First-principles data

r2SCAN run on MgO60Ti24Zn11 (space group Imm2) finished: mean atomic volume = 13 Å³ per atom
r2SCAN+rVV10 run on spinel MgSc2Se4 (space group Fd-3m) finished: mean atomic volume = 25 Å³ per atom
r2SCAN+rVV10 run on LaSn2 (space group Cmmm) finished: mean atomic volume = 29 Å³ per atom
r2SCAN+rVV10 run on CuSb3Zr2 (space group P21/m) finished: mean atomic volume = 22 Å³ per atom; vs experiment: CuSb3Zr2 (P-4m2): volume 22.51 Å³/atom (diffraction)
r2SCAN+rVV10 run on InNb3O9 (space group P21/m) finished: mean atomic volume = 12 Å³ per atom
r2SCAN+rVV10 run on Ge2Zr (space group Cmcm) finished: mean atomic volume = 18 Å³ per atom; vs experiment: volume 17.78 Å³/atom (diffraction)
rev-vdW-DF2 run on BiAsTeSe2 (space group R3m) finished: mean atomic volume = 28 Å³ per atom
r2SCAN+U run on BiGa8V7O24 (space group P-3m1) finished: mean atomic volume = 11 Å³ per atom
r2SCAN run on Ni4P4VZr4 (space group I4/m) finished: mean atomic volume = 14 Å³ per atom
r2SCAN+rVV10 run on pucherite (BiO4V) finished: mean atomic volume = 13 Å³ per atom; vs experiment: volume 13.51 Å³/atom (diffraction)
LDA run on Fe2Hf3Si3 (space group Cmcm) finished: mean atomic volume = 14 Å³ per atom
r2SCAN run on Dy2FeN3 (space group Immm) finished: mean atomic volume = 13 Å³ per atom
r2SCAN run on Hg2Na2Se3 (space group C2/c) finished: mean atomic volume = 27 Å³ per atom
r2SCAN run on Ir3Si4Ti2 (space group Cmce) finished: mean atomic volume = 14 Å³ per atom
r2SCAN run on Al12O24ReSe2Sr7 (space group Cm) finished: mean atomic volume = 17 Å³ per atom
r2SCAN run on Au2SnTh2 (space group P4/mbm) finished: mean atomic volume = 26 Å³ per atom
r2SCANh run on Zn8Ge7SiTe8O48 (space group P312) finished: mean atomic volume = 11 Å³ per atom
r2SCAN run on K4Hf5O12 (space group P-3m1) finished: mean atomic volume = 14 Å³ per atom
r2SCAN run on Ca3P14Si8 (space group P21/c) finished: mean atomic volume = 21 Å³ per atom
r2SCAN+rVV10 run on BaS3Sn (space group Pnma) finished: mean atomic volume = 24 Å³ per atom
r2SCAN+rVV10 run on BaBi2LaS6 (space group P21/c) finished: mean atomic volume = 26 Å³ per atom
r2SCAN run on Nd3HoZr4O14 (space group R-3m) finished: mean atomic volume = 14 Å³ per atom
r2SCAN+U run on ordered Hf0.5Ti0.5O2 (space group P2/c) finished: mean atomic volume = 11 Å³ per atom
PBE0 run on Ba8MnO32Sr23 (space group Pmmm) finished: mean atomic volume = 18 Å³ per atom